crystal, space group, method, remark, result, observed
CuO2Pt, Pmna, DFT-HSE06, -, calculated least direct gap 2.87 eV; calculated band gap with spin-orbit coupling 2.41 eV, -
MgSb2S4, R-3m, DFT-HSE06, -, calculated least direct gap 1.30 eV; calculated band gap with spin-orbit coupling 1.22 eV, -
PbHfCl6, P42/m, DFT-HSE06, -, calculated least direct gap 4.65 eV; calculated band gap with spin-orbit coupling 4.04 eV, -
ZnIn2Se3, P3m1, DFT-r2SCAN, -, calculated least direct gap 0.91 eV, -
ζ-vanadium(V) oxide, C2/m, DFT-HSE06, -, calculated least direct gap 3.24 eV, "V2O5 (Pmmn): smallest direct gap = 2.3 eV (powder, diffuse reflectance)"
Al3CuSb2Te2, P-4m2, DFT-HSE06, -, calculated least direct gap 1.62 eV; calculated band gap with spin-orbit coupling 1.42 eV, -
PrBO3, P21/m, DFT-HSE06, 4f levels left out, calculated least direct gap 6.25 eV, -
CF7N, R3m, HSE06+D3, -, calculated least direct gap 9.27 eV; density 1.70 g/cm³; energy above competing phases 4 meV/atom, -
Bi2CaMg2, P-3m1, DFT-HSE06, -, calculated least direct gap 1.07 eV, -
KNbSe2, Cm, DFT-HSE06, -, calculated least direct gap 1.45 eV, -
BeKSb, P63/mmc, DFT-HSE06, -, calculated least direct gap 1.78 eV, -
titanium dichloride (TiCl2), P63/mmc, DFT-HSE06, -, calculated least direct gap 1.57 eV, -
C2CaSi2, R-3m, DFT-HSE06, -, calculated least direct gap 1.92 eV; density 3.17 g/cm³, -
cesium perrhenate (CsReO4), P213, PBE0, -, calculated least direct gap 7.10 eV; density 4.34 g/cm³; energy above competing phases 18 meV/atom, "CsReO4 (orthorhombic H0_4, Pnma): density = 4.99 g/cm³"
iridium diphosphide (IrP2), Pbca, DFT-HSE06, -, calculated least direct gap 1.64 eV, -
half-Heusler lithium zinc phosphide, -, DFT-HSE06, -, calculated least direct gap 2.58 eV, -
GeKO5Ta, Pna21, DFT-r2SCAN, -, calculated least direct gap 4.57 eV, -
orthorhombic perovskite strontium plumbate, -, DFT-HSE06, -, calculated least direct gap 1.37 eV, band gap = 1.76 eV (optical)
N2O21Y16, P1, DFT-HSE06, -, calculated least direct gap 3.21 eV; density 4.94 g/cm³; energy above competing phases 76 meV/atom, -
ordered Sn0.8Si0.2Te, R3m, DFT-HSE06, -, calculated least direct gap 0.41 eV, -
AlBe3CuO5, P3m1, DFT-HSE06, -, calculated least direct gap 3.78 eV, -
F10Si3, Pm, DFT-HSE06, -, calculated least direct gap 3.13 eV; density 1.77 g/cm³; energy above competing phases 43 meV/atom, -
Al3B3H3O12Y, R3, r²SCAN+rVV10, -, calculated least direct gap 6.35 eV, -
Ca2O8Zr3, C2/m, r²SCAN0, -, calculated least direct gap 6.72 eV; density 4.35 g/cm³; energy above competing phases 64 meV/atom, -